First-principles data

crystal, space group, theory, result, measured
VWMo, "Cm, #8", r²SCAN, shortest V–Mo bond length 2.66 angstrom; shortest V–W bond length 2.66 angstrom; shortest W–Mo bond length 2.66 angstrom, -
Rb2CdSnCl6, "R-3, #148", r²SCAN+rVV10, hole eff. mass (ab plane) 0.83 m0; effective mass of holes in the c direction 0.87 m0, -
Ca7TaSi2N9, "P21/m, #11", r²SCAN, elastic constant C11 193 GPa; elastic constant C12 55.0 GPa; elastic constant C13 84.2 GPa; elastic constant C22 218 GPa; elastic constant C23 48.3 GPa; elastic constant C33 208 GPa, -
ZrWB2, "Amm2, #38", r²SCAN, G 185 GPa; elastic modulus 447 GPa; Poisson ratio 0.21; crystal density 10.5 g/cm3; bulk modulus 251 GPa; universal anisotropy factor AU 0.29, -
KCoMnS3, P21/m, HSE06, calculated direct gap Eg^dir 1.41 eV, -
CsAs, "P-62m, #189", r²SCAN+rVV10 shifted to the HSE06 gap, refractive index in the long-wavelength limit 2.43; ε∞ 5.90; n(589 nm) 2.64; birefringence Δn at long wavelengths 0.048; 589 nm birefringence 0.166; direct-transition absorption onset at α = 1 × 10⁴ cm⁻¹ 1.32 eV, -
CaPb2SnCl8, "P2/m, #10", r²SCAN+rVV10, electron effective mass along b 0.42 m0; electron effective mass at 16° from the c axis 0.98 m0; conduction-band effective mass 16° off the bc-plane normal 3.7 m0, -
CuAl2-type Zr2Ni, -, r²SCAN, atomic volume 18.3 A^3/atom, volume = 18.32 Å³/atom (diffraction)